| crystal | space group | case | method | result | experimental value |
|---|---|---|---|---|---|
| ordered GaP0.25As0.5Sb0.25 | Pm, no. 6 | -0.5% biaxial strain in the (100) plane | DFT-PBEsol | a-axis length 7.021 Å; cell length b 4.023 Å; unit cell dimension c 6.981 Å; crystal density 5.190 g cm⁻³; nearest-neighbor distance averaged over all atoms 2.428 Å; distance from phosphorus to the closest atom in its first coordination shell 2.356 Å | - |
| Pb2NbRuO6 | P4/mmm, no. 123 | - | DFT-PBE | a-axis length 4.053 Å; unit cell dimension c 8.020 Å; crystal density 8.879 g cm⁻³; nearest-neighbor distance averaged over all atoms 2.146 Å; distance from ruthenium to the closest atom in its first coordination shell 2.026 Å; maximum first-shell bond length around ruthenium 2.038 Å | - |
| tetragonal BaTiO3 | - | - | DFT-PBE | a-axis length 3.996 Å; unit cell dimension c 4.227 Å; crystal density 5.735 g cm⁻³; nearest-neighbor distance averaged over all atoms 2.093 Å; d_min(Ti–any atom) 1.815 Å | a = 3.993, c = 4.037 Å (295 K, powder XRD), density 5.8 g/cm³ (literature input to plate model) |
| MoRuPt4Si6 | Pm, no. 6 | - | DFT-PBEsol | a-axis length 5.443 Å; cell length b 3.518 Å; unit cell dimension c 9.017 Å; crystal density 11.02 g cm⁻³; nearest-neighbor distance averaged over all atoms 2.428 Å; conventional unit-cell parameter β 90.34 deg | - |
| Mn2Ni4InSb | R-3m | -0.5% biaxial strain in the (0001) plane | DFT-PBE | a-axis length 4.267 Å; unit cell dimension c 21.08 Å; crystal density 8.710 g cm⁻³; nearest-neighbor distance averaged over all atoms 2.588 Å; distance from manganese to the closest atom in its first coordination shell 2.576 Å; maximum first-shell bond length around manganese 3.063 Å | - |
| ScTi6Nb | P-6m2, no. 187 | - | DFT-PBEsol | a-axis length 5.883 Å; unit cell dimension c 4.670 Å; crystal density 5.043 g cm⁻³; nearest-neighbor distance averaged over all atoms 2.868 Å; distance from scandium to the closest atom in its first coordination shell 2.922 Å; maximum first-shell bond length around scandium 2.941 Å | - |
| CsLaCl4 | R-3m, no. 166 | at 1.5 GPa | DFT-PBEsol | a-axis length 4.955 Å; unit cell dimension c 26.08 Å; crystal density 3.716 g cm⁻³; nearest-neighbor distance averaged over all atoms 2.888 Å; distance from cesium to the closest atom in its first coordination shell 3.294 Å; maximum first-shell bond length around cesium 3.638 Å | - |
| ordered Ge0.75Si0.25 | R3m, no. 160 | - | DFT-PBEsol | a-axis length 3.974 Å; unit cell dimension c 19.46 Å; crystal density 4.602 g cm⁻³; nearest-neighbor distance averaged over all atoms 2.419 Å; distance from silicon to the closest atom in its first coordination shell 2.405 Å; maximum first-shell bond length around silicon 2.423 Å | - |